Computed values

| Crystal | Symmetry | Case | expt. | Functional | Remark | Result |
|---|---|---|---|---|---|---|
| HgNa2O2 | No. 139 | +0.8% biaxial strain in the (001) plane | - | GGA-PBE | - | energy relative to the unstrained cell 0.316 meV/atom; mean in-plane stress, positive in tension 0.595 GPa |
| Ga4InSb5 | No. 44 | - | - | SevenNet-l3i5 (machine-learned potential) | - | shear modulus (Hill average) 16.33 GPa; Young's modulus (Hill average) 40.70 GPa |
| MnTe | No. 225 | +0.5% biaxial strain in the (111) plane | - | r²SCAN | not the ground state | magnetic moment 2.4 μB per atom |
| chalcopyrite MgSiAs2 | - | - | - | mBJ | - | electron effective mass 0.38 electron masses |
| SnGe4Si | No. 4 | - | - | r²SCAN | - | volume 24 Å³ per atom |
| SiGe | No. 194 | - | - | r²SCAN | - | density of states within about 0.2 eV of the Fermi level 0.337 states/eV per atom; energy relative to the P3m1 structure 443.8 meV/atom |
| ZnMgO2 | No. 46 | - | ZnMgO2 (alloy, P63mc): band gap 4.5 eV (film) | mBJ | - | calculated smallest direct gap 3.608 eV |
| Sn4Se5S3 | No. 8 | Cm order with 58% unlike pairs | - | optB88-vdW | - | calculated smallest direct gap 0.820 eV |
| Zr2PbBaO6 | No. 25 | +1.5% uniaxial strain along [001] | - | LDA | doubtful | hole mass (harmonic mean over directions) 1.784 m_e |
| 2H-Ag | - | - | - | PET-OMat-S (machine-learned potential) | - | lowest optical phonon at the zone centre (negative if imaginary) 65.89 cm⁻¹ |
| SnGeSeTe | No. 123 | - | - | GGA-PBEsol | - | formation energy -0.2 eV per atom |
| TiWO5 | Amm2 | +1.5% biaxial strain in the (010) plane | - | GGA-PBE | doubtful: the cell's symmetry or starting geometry may have kept it from a lower structure | density of states within about 0.2 eV of the Fermi level 0.087 states/eV per atom |
| Al3Cu3Ru4 | No. 12 | - | - | r²SCAN | - | volume 13 Å³ per atom |
| NaNbO3 | R3m | +2.4% biaxial strain in the (0001) plane, other dimensions held | - | GGA-PBEsol | - | energy relative to the unstrained cell 14.04 meV/atom; mean in-plane stress, positive in tension 7.561 GPa |
| GaAlPSb | R3m | -1.5% biaxial strain in the (0001) plane | - | GGA-PBEsol | doubtful | density of states within about 0.2 eV of the Fermi level 0.036 states/eV per atom |
| Zn17La2 | No. 166 | +0.75% uniaxial strain along [1-100] | unstrained Zn17La2 (R-3m): volume 16.89 Å³/atom (diffraction) | PET-OMat-S (machine-learned potential) | - | volume 17 Å³ per atom |